| formula | space group | system | experiment | functional | volume [Å³/atom] |
|---|---|---|---|---|---|
| triclinic BeMg15Si16As24P8 | #1 | - | - | r²SCANh | 22.3 |
| monoclinic In2Ag2TeSe3 | #5 | - | - | r²SCAN+rVV10 | 29.0 |
| monoclinic MoSeS | #8 | - | - | r2SCAN | 20.4 |
| Li2HfCl6 | R-3 | - | - | HSE06+D3 | 21.6 |
| tetragonal Co4FeMn3Sb2 | #139 | - | - | r2SCAN | 14.7 |
| β-Mg3As2 | P-3m1 | - | Mg3As2 (Pn-3m): volume 22.70 Å³/atom (diffraction) | r²SCAN+rVV10 | 21.0 |
| Li2Mo2O7 | C2/c | - | - | r²SCAN+U+rVV10 | 13.4 |
| cubic Ni3GeN | #221 | - | - | r2SCAN | 10.8 |
| RbKAl2Ta2O6F6 | Imm2 | - | - | r2SCAN | 14.5 |
| 1T-NbS2 | - | NM calculation | - | r²SCAN+rVV10 | 19.4 |
| Y2C2Te | Pnma | - | - | r²SCAN+rVV10 | 19.9 |
| rhombohedral W8Ta | #148 | - | - | r2SCAN | 16.1 |
| CsLuO2 | P63/mmc | - | - | r2SCAN | 17.6 |
| AlPaBr6Cl2 | P1 | - | - | r2SCAN | 35.6 |
| triclinic Cu4Ni3CoV4 | #2 | - | - | r2SCAN | 11.7 |
| triclinic Ti16Ge8O47Se | #1 | - | - | HSE06 | 19.7 |